Formula, Space group, System, Method, Remark, Result, experiment
orthorhombic Ni3Zn3GaSb, "Amm2, orthorhombic", ε_biax = +2.4% in the (001) plane, DFT (PBEsol), -, atomic volume 14 Å³/atom, -
trigonal tellurium, "P3_121, trigonal", ε_biax = +3% in the (0001) plane, PBEsol+D3, -, E_strain 8.349 meV atom⁻¹; average in-plane stress (tensile positive) 1.344 GPa, -
rhombohedral Cd2PCl, "R-3m, rhombohedral", -, PET-OMAD-S (machine-learned potential), -, atomic volume 22 Å³/atom, -
BiTe, R-3m, +0.75% biaxial strain in the (0001) plane, GFN1-xTB (tight binding), doubtful: it relaxed to a cell whose proportions differ from the given one's by over 8%, atomic volume 29 Å³/atom, unstrained BiTe (P-3m1): volume 33.94 Å³/atom (diffraction)
rhombohedral ScAlN2, "R-3m, rhombohedral", -, DFT (PBEsol), doubtful: it includes the strain energy of another functional's geometry, energy relative to the P4/mmm ordering -99.71 meV atom⁻¹, -
rhombohedral WMo, "R3, rhombohedral", +1% [1-100] uniaxial strain, DFT (PBE), -, atomic volume 16 Å³/atom, -
tetragonal Fe5Pd2PtNi2, "P4mm, tetragonal", lattice parameters set to Fe5Co2PtNi2 values, DFT (r2SCAN), -, density of states N(E) averaged over approximately EF ± 0.2 eV 0.864 states/eV per atom; DOS spin polarization near EF -73.31 %; maximum spin magnetic moment on a single atom 3.221 μB, -
trigonal InScO3, "P3m1, trigonal", lattice parameters set to LaScO3 values, DFT (PBEsol), -, calculated min. direct gap 1.437 eV, -
trigonal Hf2SSe3, "P3m1, trigonal", "-1.5% biaxial strain in (0001), no Poisson relaxation", MACE-MPA-0+D3(BJ) (machine-learned potential), -, E_strain 4.794 meV atom⁻¹; average in-plane stress (tensile positive) -2.278 GPa, -
cubic Ti2MoAl, "Fm-3m, cubic", -, DFT (PBEsol), without LO-TO splitting, highest-frequency Γ mode without LO–TO splitting 340 cm^-1, -
SnOS, P4/nmm, on the lattice of MoOS, PBE+D3(BJ), -, average nearest-neighbor distance ⟨dNN⟩ 2.298 Å; average nearest-neighbor distance at the 4-coordinate Sn site 2.127 Å, -
hexagonal AlTaC2, "P6_3mc, hexagonal", -, DFT (PBEsol), -, elastic stiffness c13 125.5 GPa; elastic stiffness c33 160.2 GPa; elastic stiffness c44 74.41 GPa, -